{"compound": "ordered Bi2Te2.5S0.5", "space_group": "#166", "method": "rev-vdW-DF2", "ρ [g cm⁻³]": 7.50, "E_compound − E_competing phases [meV atom⁻¹]": 3}
{"compound": "BiScCa", "space_group": "#139", "method": "DFT-PBEsol", "bulk modulus K [GPa]": 47}
{"compound": "Cd4BeTe5", "space_group": "I-4", "method": "r²SCAN, over all directions", "CBM effective mass [m_0]": 0.13}
{"compound": "TmAgSn", "space_group": "P63mc", "method": "r²SCAN+rVV10", "bulk modulus K [GPa]": 85}
{"compound": "Li5Ni2Fe5O12", "space_group": "C2", "method": "r²SCAN+U", "bulk modulus K [GPa]": 153}
{"compound": "Sn2BeMgAs4", "space_group": "#82", "method": "r²SCAN+rVV10", "relative area of the {001} form in the equilibrium morphology [%]": 4.3}
{"compound": "ordered Mg0.75Zn0.25Se", "space_group": "#215", "method": "the study of doping limits (r²SCAN, against HSE06's band edges)", "depth of the n-type pinning level below the bottom of the conduction band [eV]": -0.20}
{"compound": "chalcopyrite GaCuSe2", "space_group": "#122", "method": "DFT-HSE06", "calculated minimum direct band gap [eV]": 1.35, "bandgap calculated with spin–orbit coupling (SOC) [eV]": 1.28, "experiment": "band gap = 1.69 eV (295 K, E0(A) transition), band gap = 1.68 eV (bulk)"}
{"compound": "Ta3B2(310)", "space_group": "#127", "method": "DFT-PBEsol", "vacuum work function [eV]": 4.3}
{"compound": "Tl3Au3P2", "space_group": "#166", "method": "r²SCAN+rVV10", "modulus of rigidity [GPa]": 4, "Young's modulus of elasticity [GPa]": 11}
{"compound": "MoN2", "space_group": "Fd-3m", "method": "DFT-r2SCAN", "modulus of rigidity [GPa]": 25, "Young's modulus of elasticity [GPa]": 71}
{"compound": "Zn2Pd2Ca3As4", "space_group": "#164", "method": "DFT-r2SCAN", "heat of formation [eV per atom]": -0.9}
{"compound": "β-TeO3", "system": "no spin", "method": "DFT-HSE06", "calculated band gap E_g [eV]": 3.0, "experiment": "TeO3 (VF3-type rhombohedral (phase I, beta-TeO3), R-3c): band gap = 3.25 eV (powder)"}
{"compound": "Tl2Li2GeTe4", "space_group": "#42", "method": "G₀W₀@r²SCAN", "quasi-particle gap from single-shot GW [eV]": 1.31}
{"compound": "TlCa3N(110)", "space_group": "#221", "method": "DFT-PBEsol", "surface energy per unit area [J/m^2]": 0.9}
{"compound": "Ti3N2(11-26)", "space_group": "#167", "method": "DFT-r2SCAN", "surface energy per unit area [J/m^2]": 2.5}
{"compound": "rhombohedral Sb2Te3", "space_group": "#166", "method": "optB86b-vdW", "ρ [g cm⁻³]": 6.38, "E_compound − E_competing phases [meV atom⁻¹]": -31, "experiment": "density = 6.57 g/cm³"}
{"compound": "Al31Ge16AsTe16", "space_group": "#3", "method": "DFT-r2SCAN", "bulk modulus K [GPa]": 55}
{"compound": "Zn3Co6Fe(100)", "space_group": "#11", "method": "RPBE", "RPBE molecular adsorption energy of CO2 [eV]": -0.78}
{"compound": "La2BiTe", "space_group": "I41/amd", "method": "DFT-r2SCAN", "elongation of the equilibrium crystal habit": 1, "Wulff shape flatness": 1.01, "⟨γ⟩_Wulff [J/m^2]": 0.48, "energy of formation for a particle 5 nanometres in size [eV per atom]": -1.440, "equilibrium morphology sphericity": 0.81}
{"compound": "Sc3TaN4", "space_group": "Cmmm", "method": "r²SCAN+rVV10", "bulk modulus K [GPa]": 252}
{"compound": "ReIn6O12", "space_group": "#148", "method": "DFT-r2SCAN", "remark": "the magnetic order is undecided", "magnetic moment per atom [μB/atom]": 0.1}
{"compound": "NaPO2NH", "space_group": "#148", "system": "face: (0 0 1)", "method": "r²SCAN, with faces that a learned potential relaxed and DFT didn't", "5 nm particle formation energy from slabs optimized with a machine learning potential rather than DFT [eV per atom]": -1.593}
{"compound": "WNb4In3Bi8O28", "space_group": "#1", "method": "DFT-r2SCAN", "modulus of rigidity [GPa]": 44, "Young's modulus of elasticity [GPa]": 112}
{"compound": "HfZr3S6", "space_group": "C2/m", "method": "r²SCAN+rVV10", "atomic volume [Å³ per atom]": 20}
{"compound": "CaTi2N3", "space_group": "P-3m1", "method": "DFT-r2SCAN", "bulk modulus K [GPa]": 222}
{"compound": "SrSbSe3", "space_group": "#19", "method": "DFT-HSE06", "calculated band gap E_g [eV]": 0.9}
{"compound": "AsTeSe2", "space_group": "#1", "method": "r²SCAN+D4", "bulk modulus K [GPa]": 8}
{"compound": "Ba3Nb4O12", "space_group": "P4/mmm", "method": "DFT-r2SCAN", "ρ [g cm⁻³]": 6.09, "E_compound − E_competing phases [meV atom⁻¹]": 9, "atomization energy per atom [eV per atom]": 6.58, "DOS at the Fermi level [per eV per atom]": 0.21}
{"compound": "CaV2O6", "space_group": "C2/m", "method": "HSE06 with spin-orbit coupling", "calculated band gap E_g [eV]": 4.5}
{"compound": "HfTa3C2", "space_group": "P-3m1", "method": "DFT-r2SCAN", "modulus of rigidity [GPa]": 140, "Young's modulus of elasticity [GPa]": 349}
{"compound": "Al2SrSi2(10-11)", "space_group": "#164", "method": "DFT-r2SCAN", "surface energy per unit area [J/m^2]": 0.6}